Simulation summary

Q: What does DFT (PBEsol) give for orthorhombic Hg<sub>2</sub>MgSTe<sub>2</sub> (Imm2)?
A: The lattice constant a is 4.466 Å, the lattice constant b is 4.476 Å, the lattice constant c is 18.30 Å, the density is 6.471 g/cm³, the mean distance to the nearest neighbour is 2.659 Å and the shortest distance from Hg to its first shell of neighbours is 2.622 Å.

Q: What does PBE+U give for tetragonal LiNi<sub>2</sub>SbO<sub>4</sub> (P4/nmm)?
A: The lattice constant a is 6.841 Å and the lattice constant c is 4.449 Å.

Q: What does DFT (PBEsol) give for hexagonal LiO (P63/mmc) (-1.5% biaxial strain in the (0001) plane)?
A: The lattice constant a is 3.079 Å, the lattice constant c is 7.578 Å, the density is 2.449 g/cm³, the mean distance to the nearest neighbour is 1.776 Å, the shortest distance from O to its first shell of neighbours is 1.531 Å and the longest distance from O to its first shell of neighbours is 1.531 Å.
Measurements on unstrained LiO (hexagonal, P63/mmc) find a density of 2.363 g/cm³. Measurements on unstrained LiO (P63/mmc) find a = 3.164, c = 7.724 Å (diffraction).

Task: estimate the DFT (r2SCAN) result for alpha-Sr3P2O8 (R-3m) (+1% uniaxial strain along [11-20]).
Answer: lattice constant a 5.392 Å, lattice constant c 19.79 Å, density 4.496 g/cm³, mean distance to the nearest neighbour 1.758 Å, shortest distance from Sr to its first shell of neighbours 2.436 Å and longest distance from Sr to its first shell of neighbours 2.776 Å
In the lab, unstrained Sr3P2O8 (palmierite, R-3m) shows a = 5.388, c = 19.786 Å. In the lab, unstrained Sr3P2O8 (trigonal, R-3m) shows a density of 4.53 g/cm³.